DFT results

DFT-PBE predicts that tetragonal CaO6SrTi2 (space group I-42m) has a computed band gap of 2.23 eV.

DFT-PBEsol predicts that monoclinic GeN4Si2 (space group P21/m) has a computed band gap of 3.64 eV.

DFT (LDA) predicts that an isolated sheet of rhombohedral GeI2Y2 (space group R-3m) (2 layers) (remark: doubtful: the gap is so narrow that the bands may be crossed or inverted) has a computed band gap of 0.06 eV.

RPBE gives zircon-type scandium phosphate a computed band gap of 4.61 eV. In experiments on it, the optical gap is 7.0 eV (single crystal, excitonic).

DFT-HSE06 predicts that a (001)-oriented cubic strontium disilicide surface (space group P4132) (8.2 Å film) has a computed band gap of 0.00 eV. In the lab, bulk SrSi2 (SrSi2 type, P4332) shows a band gap of 0.04 eV (thermal gap from carrier density at 180-300 K, Hall carrier density).

GW (G₀W₀@PBE) predicts that rhombohedral AlBiLa2O6 (space group R-3) has a computed band gap of 3.02 eV.

DFT-HSE06 predicts that ZnCdV2O7 (space group C2) has a computed band gap of 3.81 eV.

HSE03 predicts that wurtzite aluminum arsenide (space group P63mc) has a computed band gap of 2.25 eV. Measurements on AlAs (F-43m) find a band gap of 2.13 eV (indirect).

DFT-r2SCAN predicts that tetragonal ordered Hf0.5Zr0.5O2 (space group I-4m2) has a computed band gap of 4.64 eV.

DFT-PBEsol gives the (100) surface of Si2CGe (space group Pmn21) (6.7 Å film) a computed band gap of 0.55 eV.

HSE06@PBE predicts that an isolated sheet of monoclinic GeSb4SnTe8 (space group C2/m) (2 layers) has a computed band gap of 0.59 eV.

HSE06@PBE gives a (11-20)-oriented trigonal AsGa3P2 surface (space group P3m1) (5.8 Å film) a computed band gap of 0.94 eV.

DFT-PBE gives hexagonal iron telluride a computed band gap of 0.00 eV.

DFT-HSE06 predicts that ilmenite cadmium titanate (space group R-3) has a computed band gap of 4.62 eV. In experiments on CdTiO3 (R-3), the band gap is 4.03 eV (film, 174.85 nm, UV-Vis transmission).

PBE0@PBE predicts that the (110) surface of thortveitite-type In2Ge2O7 (space group C2/m) (10.5 Å film) has a computed band gap of 4.13 eV. Experiment gives bulk In2Ge2O7 (C2/m) a band gap of 4.43 eV.

DFT (LDA) gives orthorhombic scandium niobate (space group Cmmm) a computed band gap of 2.11 eV. When ScNbO4 (P2/c) is measured, the optical gap is 4.8 eV (from a fit with excitons, not a Tauc plot, at room temperature, by diffuse reflectance, on a powder).

DFT-HSE06 predicts that orthorhombic Br3Cl3Cs2Pb2 (space group Pmmm) has a computed band gap of 2.20 eV. Experiment gives CsPbBr1.5Cl1.5 (alloy, Pnma) a band gap of 2.6 eV (diffuse reflectance).

SCAN gives a (110)-oriented chalcopyrite-type zinc tin antimonide surface (6.6 Å film) a computed band gap of 0.00 eV. Experimentally, bulk ZnSnSb2 (I-42d) has a band gap of 0.4 eV.

PBE0@PBE gives monoclinic zirconia a computed band gap of 6.31 eV. In experiments on ZrO2 (P21/c), the band gap is 5.5 eV.

LAK gives orthorhombic Pb4SSe4Sn2Te (space group Amm2) a computed band gap of 0.25 eV.

DFT-PBE predicts that α-cristobalite-like carbon dioxide (space group P41212) has a computed band gap of 6.63 eV.

DFT-HSE06 predicts that orthorhombic ordered Ba1.5Sr0.5S3 (space group Imm2) has a computed band gap of 2.40 eV.

SCAN gives monoclinic CNNaO (space group Cm) a computed band gap of 4.82 eV.

GLLB-SC gives the (100) surface of Ga3PAs2 (space group Imm2) (3.9 Å film) a computed band gap of 2.75 eV.